monoclinic Y$_2$Gd$_2$LaCaKO$_5$Cl$_6$ (space group Cm) by r2SCAN → shear elastic modulus 16 GPa, Young's modulus of elasticity 42 GPa
tetragonal aluminum phosphate (space group I4/m), compare: structure by RPBE → RPBE equilibrium volume 13.85 Å^3/atom, RPBE enthalpy of formation ΔH$_f$ at 0 K -2.139 eV/atom; vs experiment: AlPO4 (P3221): volume 12.88 Å³/atom (298 K, diffraction); AlPO4 (phase not stated): formation enthalpy -1733.8 kJ/mol (single crystal, 298 K)
Cs4SnGe8 (space group Pmn21) by HSE06 → computed electronic band gap 2.13 eV
Zr2SBr2 (space group R-3m) by r2SCAN+D4 → E$_{form}$ -1.57 eV/atom
triclinic TiGaBiS$_5$ (space group P$\bar{1}$) by r2SCAN+rVV10 → calculated density 4.39 g cm⁻³, energy relative to competing phases 122 meV atom⁻¹, cohesive energy 4.08 eV/atom
rhombohedral SnTlO$_3$ (space group R$\bar{3}$) by r2SCAN+rVV10 → calculated density 8.40 g cm⁻³, energy relative to competing phases 149 meV atom⁻¹, cohesive energy 4.22 eV/atom, electronic DOS g(E$_F$) 0.40 per eV per atom
Cs3Sm7Te12 (space group Pmn21) by HSEsol → calculated density 5.75 g cm⁻³, energy relative to competing phases 9 meV atom⁻¹
monoclinic IrBiYSe$_5$ (space group P2$_1$/m) by r2SCAN+rVV10 → net magnetic moment μ 0.00 Bohr magnetons per atom